Compound & Space group & System & Theory & Remark & Result & measured \\
\hline
MoSSe & P$\bar{6}$m2, #187 & -2.4% uniaxial strain parallel to [1$\bar{1}$00] & GFN1-xTB (tight binding) & doubtful: it relaxed to a cell whose proportions differ from the given one's by over 8% & lowest ω$_{opt}$(Γ) (< 0 if imaginary) 18.96 cm-1 & - \\
GeSi$_3$C$_6$ & Cm, #8 & (010) in-plane biaxial strain of -2.4% & CHGNet 0.3.0 (machine-learned potential) & doubtful: it relaxed to a cell whose proportions differ from the given one's by over 8% & energy difference ΔE with respect to the unstrained lattice 17.14 meV atom⁻¹; ⟨σ$_∥$⟩ (tension positive) -12.19 GPa & - \\
WMn & Cmmm, #65 & applied [100]–[001] shear of +3.38% & PBE & - & DOS at E$_F$ 0.841 states/eV per atom; average band velocity magnitude at E$_F$ 4.474 10⁵ m/s; spin polarization P close to the Fermi level 37.45 %; maximum atom-resolved spin moment 1.563 Bohr magnetons; energy difference ΔE with respect to the unstrained lattice 6.105 meV atom⁻¹; shearing stress 4.125 GPa & - \\
Au$_2$ZnSiS$_4$ & I$\bar{4}$2m, #121 & at p = 4 GPa & r2SCAN & - & lattice parameter a 5.188 Å; lattice parameter c 11.61 Å; density ρ 6.543 g/cm^3; average nearest-neighbor distance ⟨d$_{NN}$⟩ 2.237 Å; shortest Zn–X distance (X in the first shell) 2.317 Å; maximum first-shell bond length around zinc 2.317 Å & - \\
Mg$_2$TiGeO$_6$ & R3, #146 & - & PBEsol & - & E$_{form}$ -2.65 eV atom⁻¹ & - \\
NaLiMn$_2$S$_4$ & Pm, #6 & (001) in-plane biaxial strain of -4.5% & PBE & - & DOS within ~0.2 eV of E$_F$ 0.409 states/eV per atom; spin polarization P close to the Fermi level 99.99 %; maximum atom-resolved spin moment 3.762 Bohr magnetons; energy difference ΔE with respect to the unstrained lattice 14.72 meV atom⁻¹; ⟨σ$_∥$⟩ (tension positive) -2.574 GPa & - \\
Co$_4$GeBi & P$\bar{6}$m2, #187 & - & PBE & doubtful & DOS within ~0.2 eV of E$_F$ 1.325 states/eV per atom & - \\
Cd$_2$Zn$_3$S$_5$ & R3m, #160 & - & LDA & - & E$_{form}$ -0.80 eV atom⁻¹ & - \\
chalcopyrite AgInSe2 & I-42d & - & r²SCAN+D3(BJ) & - & compression modulus 54 GPa & bulk modulus = 42 GPa (chalcopyrite) \\
La2Sc2SnSi & I4mm & -0.5% biaxial strain in the (001) plane & PBE & - & mean atomic volume 27.6 Å³/atom & - \\
RuPtNi$_2$Ge$_4$ & Pm, #6 & (010) in-plane biaxial strain of +1.5% & LAK & - & DOS within ~0.2 eV of E$_F$ 0.274 states/eV per atom; ⟨σ$_∥$⟩ (tension positive) 3.223 GPa & - \\
Sc$_3$InN$_4$ & C2/m, #12 & (001) in-plane biaxial strain of -1% & PBEsol & - & theoretical minimum direct energy gap 0.883 eV & - \\
BaAl$_2$ZrO$_6$ & I$\bar{4}$2m, #121 & - & HSE06@PBE & - & theoretical minimum direct energy gap 4.750 eV & - \\
Ru$_2$PtNi & P3m1, #156 & (0001) in-plane biaxial strain of -1% & PBEsol & doubtful: the average over energy may be far from the value at the Fermi level itself, and can even change the other way & DOS within ~0.2 eV of E$_F$ 1.314 states/eV per atom & - \\
Ni$_2$PCl & P$\bar{4}$m2, #115 & - & PBE & - & mean atomic volume 15.9 Å³/atom & - \\
Pt2SSeTe2 & Pm, no. 6 & +2% biaxial strain parallel to (001) & rev-vdW-DF2 & - & mean atomic volume 22.4 Å³/atom & - \\
PbHf3Se8 & Cmmm & +0.75% uniaxial strain along [010] & SevenNet-l3i5 (machine-learned potential) & - & energy difference ΔE with respect to the unstrained lattice 0.380 meV atom⁻¹; uniaxial stress σ (positive in tension) 0.571 GPa & - \\
A15 V3Pt & Pm-3n & - & SevenNet-l3i5 (machine-learned potential) & - & E$_{form}$ -0.43 eV atom⁻¹ & - \\
YIn$_2$N$_3$ & C2/c, #15 & -4.5% equibiaxial strain in (001), other strain components zero & PBEsol & - & energy difference ΔE with respect to the unstrained lattice 78.33 meV atom⁻¹; ⟨σ$_∥$⟩ (tension positive) -23.18 GPa & - \\
α-titanium aluminum carbide 312 & - & (0001) in-plane biaxial strain of +0.75% & PET-OMat-S (machine-learned potential) & - & energy difference ΔE with respect to the unstrained lattice 1.624 meV atom⁻¹; ⟨σ$_∥$⟩ (tension positive) 2.679 GPa & - \\
InAlAsSb & R3m, #160 & - & PBE & - & mean atomic volume 29.7 Å³/atom & - \\
K2NaScF6 & P4/mmm & +1.6% biaxial strain in the (110) plane & PET-OMat-S (machine-learned potential) & - & mean atomic volume 16.5 Å³/atom & unstrained K2NaScF6 (Fm-3m): volume = 15.20 Å³/atom (diffraction) \\
AgAuSb & P4/nmm, #129 & - & LDA & - & density ρ 10.89 g/cm^3; average nearest-neighbor distance ⟨d$_{NN}$⟩ 2.763 Å; lattice parameter a 4.616 Å; lattice parameter c 6.107 Å; average distance from the Ag site to its 6 nearest neighbors 2.871 Å & - \\
NaLiS2 & P3m1 & +1.5% biaxial strain in the (0001) plane & PBEsol & - & effective mass of electrons 0.54 m_0 & - \\